r²SCAN predicts that the (010) surface of AsGa2InP2 (Imm2) (6.0 Å film) has an ionization potential of 5.29 eV.
PBE gives the (110) surface of hafnium cobalt silicide (HfCo2Si) (P4/mmm) (3.9 Å film) a work function φ of 4.20 eV.
PBEsol predicts that the (11-20) surface of Ir-Cu compound IrCu (P-6m2) (8.0 Å film) has a surface energy of 2.54 J m⁻².
LDA gives a sheet of SnBiSbTe4 (R3m) (1 layer) a cleaving energy of 0.31 J m⁻².
PBE gives a substitutional carbon dopant (CSi) in diamond cubic silicon (1 in 54) a substitutional energy of 1.55 eV.
r²SCAN+rVV10 predicts that a bismuth-on-tellurium substitution (BiTe) (next to 2 Hf and 1 Ta) in hafnium tantalum telluride (HfTaTe4) (P2/m) (1 in 16) (remark: doubtful: it includes the strain energy of another functional's geometry) has a substitutional energy of 1.41 eV.
PET-OMat-S (machine-learned potential) predicts that a phosphorus-on-carbon substitution (PC) (site 5 of 5) in C5Si3Sn2 (P3m1) (1 in 15) has a substitutional energy of 0.05 eV.
r²SCAN gives the (010) surface of tungsten molybdenum aluminum nitride (WMo2AlN4) (Cm) (6.2 Å film) a theoretical bandgap of 0.24 eV.
SevenNet-0 (machine-learned potential) predicts that CFO3RbSr (P-6m2) has an atomic volume of 17.3 Å³/atom. In experiments on CFO3RbSr (P-6m2), the volume is 16.65 Å³/atom (293 K, diffraction).
PET-OMat-S (machine-learned potential) predicts that Al4As3GaSb2 (R3m) has a ΔEf of -0.30 eV/atom.
LDA gives the (100) surface of SnSi5 (I-4m2) (7.9 Å film, hydrogen-capped) an electron affinity of 3.76 eV.
PBEsol predicts that the (001) surface of ClHg2P3 (C2/c) (7.5 Å film) has a surface energy of 0.75 J m⁻².
LDA gives the (110) surface of HfZr2N3 (I4/mmm) (4.6 Å film) a density of states N(E) averaged over approximately EF ± 0.2 eV of 0.406 states/eV per atom.
MACE-MPA-0+D3(BJ) (machine-learned potential) predicts that the (11-20) surface of GePt2SiTi2 (R3m) (6.2 Å film) has a surface energy of 2.26 J m⁻².
PBE gives a neutral missing indium atom (VIn) (site 3 of 4) in indium gallium arsenide (In4GaAs5) (Cm) (30-atom cell) a theoretical energy gap between occupied and unoccupied states of 0.000 eV.
PBE gives a sulfur-on-nitrogen substitution (SN) in Ga2NP (P3m1) (under -2% of biaxial strain in the (0001) plane, 25% S) a lattice parameter along the a axis of 3.484 Å, a cell length c of 6.129 Å, an average bond length at the dopant site (4 nearest neighbors) of 2.397 Å and an atomic volume change ΔΩ/Ω0 of 2.929 %.